Calculated properties

## V3NaO7(001) slab in Pmmn, No. 59
r2SCAN results
γ_surf: 0.2 J/m2

## HfNiBi in Pmma
r2SCAN, intrinsic part, bands filled at 300 K results
spin Hall conductivity σSH from the r2SCAN meta-GGA: -1 ħ/e S/cm
SHC for spin along the spin-current direction (r2SCAN): 119 ħ/e S/cm

## zinc orthostannate (Zn2SnO4) in P4122, No. 91
r2SCAN, Reuss's bound at 300 K results
r2SCAN Reuss-averaged bulk modulus at 300 K: 158.0 GPa
lab value: Zn2SnO4 (inverse cubic spinel, Fd-3m): bulk modulus 150 GPa (300 K, high-pressure synchrotron powder XRD)

## Tl3Te2(10-10) slab in P-3m1, No. 164
r2SCAN results
WF: 4.0 eV

## 2Ha-tantalum diselenide
r2SCAN+rVV10 results
exfoliation energy: 22.63 meV/Å²

## Ti12Sr7BaO32 in Cm, No. 8
HSE06 results
average volume per atom: 13 Å³ per atom

## AcAs in Fm-3m
r2SCAN+rVV10 results
modulus of rigidity: 42 GPa
E: 104 GPa

## defect chalcopyrite mercury gallium selenide, neutral missing Se atom, under selenium-rich conditions
r2SCAN+rVV10 results
energy of formation: 2.1 eV

## GaPt4Ni3 in I4/mmm, No. 139
r2SCAN results
current spin polarization P (majority minus minority): 34 %
lowest Drude plasma frequency in any crystal direction: 4.21 eV
largest plasma energy ħω_p along any direction: 4.83 eV
ρλ figure of merit: 10.8 10⁻¹⁶ Ω m²
ρλ along the best axis: 9.8 10⁻¹⁶ Ω m²
resistivity scaling figure of merit ρ0 × λ (worst axis): 13.6 10⁻¹⁶ Ω m²

## Zr3Eu5S12 in P-62m, No. 189
r2SCAN results
D_calc: 5.06 g/cc
energy relative to the most stable decomposition products: -45 meV per atom
energy of cohesion: 5.30 eV atom⁻¹
Fermi-level density of states: 0.94 per eV per atom

## Y3Si6N11 in P4bm, No. 100
HSE06 results
net magnetic moment μ: 0.0 μ_B/atom

## hcp Cd in P63/mmc, (0001) surface
r2SCAN results
WF: 3.9 eV
lab value: Cd (P63/mmc): work function 4 eV (photoelectric)

## BeRu2Ta in Fm-3m, No. 225
r2SCAN results
average volume per atom: 14 Å³ per atom

## beta-zirconium monosilicide(111) slab
r2SCAN results
γ_surf: 1.6 J/m2

## Pd9Ba2Sb3(11-1) slab in C2/c, No. 15
r2SCAN results
WF: 3.1 eV

## Co5SiB2 in I4/mcm, No. 140
r2SCAN results
D_calc: 7.74 g/cc
energy relative to the most stable decomposition products: 17 meV per atom
energy of cohesion: 5.34 eV atom⁻¹
Fermi-level density of states: 0.35 per eV per atom